Computed values

formula  space group  system  theory  remark  result  expt.
TaAg3  P-6m2  -  PET-OMat-S (machine-learned potential)  -  Voigt–Reuss–Hill shear modulus 26.33 GPa; E_VRH 73.08 GPa; c11 157.5 GPa; c12 121.8 GPa; c13 65.68 GPa; c33 164.2 GPa  -
Pd3Te8  R-3  -  MACE-MPA-0 (machine-learned potential)  -  Voigt–Reuss–Hill shear modulus 19.42 GPa; E_VRH 48.06 GPa; c11 55.24 GPa; c12 20.26 GPa; c13 20.01 GPa; c33 45.04 GPa  -
HfPb  Cmcm  -  PET-OMat-S (machine-learned potential)  -  Voigt–Reuss–Hill shear modulus 26.95 GPa; E_VRH 73.18 GPa; max. Γ phonon freq. (computed cell) 149.0 cm⁻¹; Poisson's ratio (Voigt–Reuss–Hill average) 0.358; longitudinal wave speed cL in a polycrystal 3.012 km s⁻¹; polycrystalline transverse sound velocity 1.417 km s⁻¹  -
Sc4AuHgC2  P-6m2  -  PET-OMAD-S (machine-learned potential)  -  Voigt–Reuss–Hill shear modulus 37.00 GPa; E_VRH 97.64 GPa; c11 152.8 GPa; c12 59.36 GPa; c13 62.71 GPa; c33 137.3 GPa  -
CoCl3  C2/m  -  rev-vdW-DF2  -  Voigt–Reuss–Hill shear modulus 16.19 GPa; E_VRH 41.07 GPa; Poisson's ratio (Voigt–Reuss–Hill average) 0.268  -
Ni2N  Pbcn  -  SevenNet-0 (machine-learned potential)  doubtful: it relaxed to a cell whose proportions differ from the given one's by over 8%  Voigt–Reuss–Hill shear modulus 20.46 GPa; E_VRH 59.53 GPa; Poisson's ratio (Voigt–Reuss–Hill average) 0.455; longitudinal wave speed cL in a polycrystal 5.659 km s⁻¹; polycrystalline transverse sound velocity 1.627 km s⁻¹; Debye temperature ΘD from the average sound velocity 261.6 K  -
ordered Ga2.5Al0.5NP2  P3m1  -  PET-MAD-S 1.6 (machine-learned potential)  -  Voigt–Reuss–Hill shear modulus 59.01 GPa; E_VRH 148.2 GPa; c11 179.2 GPa; c12 63.41 GPa; c13 49.05 GPa; c33 230.2 GPa  -
CoPd2  Cmcm  -  MACE-MPA-0 (machine-learned potential)  -  Voigt–Reuss–Hill shear modulus 66.23 GPa; E_VRH 175.8 GPa; Poisson's ratio (Voigt–Reuss–Hill average) 0.327; longitudinal wave speed cL in a polycrystal 4.927 km s⁻¹; polycrystalline transverse sound velocity 2.496 km s⁻¹; Debye temperature ΘD from the average sound velocity 344.4 K  -
BaAgGa2  Cmcm  -  PET-OMAD-S (machine-learned potential)  -  Voigt–Reuss–Hill shear modulus 13.60 GPa; E_VRH 36.88 GPa; Poisson's ratio (Voigt–Reuss–Hill average) 0.356; longitudinal wave speed cL in a polycrystal 3.027 km s⁻¹; polycrystalline transverse sound velocity 1.432 km s⁻¹; Debye temperature ΘD from the average sound velocity 166.1 K  -
MgIn2AlSn2  Ibam  -  PET-OMat-S (machine-learned potential)  -  Voigt–Reuss–Hill shear modulus 7.62 GPa; E_VRH 21.46 GPa; Poisson's ratio (Voigt–Reuss–Hill average) 0.408; longitudinal wave speed cL in a polycrystal 2.999 km s⁻¹; polycrystalline transverse sound velocity 1.184 km s⁻¹; Debye temperature ΘD from the average sound velocity 134.2 K  -
SrPd2GaP  I4mm  -  SevenNet-l3i5 (machine-learned potential)  -  Voigt–Reuss–Hill shear modulus 28.41 GPa; E_VRH 76.35 GPa; c11 124.0 GPa; c12 41.65 GPa; c13 71.68 GPa; c33 121.2 GPa  -
Ni8Mg  I4/mmm  -  MACE-MPA-0 (machine-learned potential)  -  Voigt–Reuss–Hill shear modulus 74.40 GPa; E_VRH 193.3 GPa; c11 279.7 GPa; c12 66.34 GPa; c13 130.9 GPa; c33 227.3 GPa  -
Ta2MoO8  Cmmm  -  PET-OMAD-S (machine-learned potential)  -  Voigt–Reuss–Hill shear modulus 73.56 GPa; E_VRH 198.7 GPa; Poisson's ratio (Voigt–Reuss–Hill average) 0.350; longitudinal wave speed cL in a polycrystal 7.041 km s⁻¹; polycrystalline transverse sound velocity 3.381 km s⁻¹; Debye temperature ΘD from the average sound velocity 472.5 K  -
CO2  Cmce  -  r2SCAN+rVV10  -  Voigt–Reuss–Hill shear modulus 5.85 GPa; E_VRH 15.02 GPa; ΔE relative to Pbcn -5.55 meV per atom; Poisson's ratio (Voigt–Reuss–Hill average) 0.283  CO2 (Pa-3): Poisson's ratio 0.26 (80 K); CO2 (solid, Pa-3): Young's modulus 13.12 GPa (80 K)
Pt4Cd3Al  I4/mmm  at the lattice parameters of Pt4Zn3Al  SevenNet-0 (machine-learned potential)  -  Voigt–Reuss–Hill shear modulus 54.53 GPa; E_VRH 153.5 GPa; c11 320.5 GPa; c12 231.8 GPa; c13 271.7 GPa; c33 312.8 GPa  -
RbO4Cl  P42/nmc  -  PBEsol  -  Voigt–Reuss–Hill shear modulus 4.78 GPa; E_VRH 12.95 GPa; c11 28.03 GPa; c12 9.89 GPa; c13 5.43 GPa  -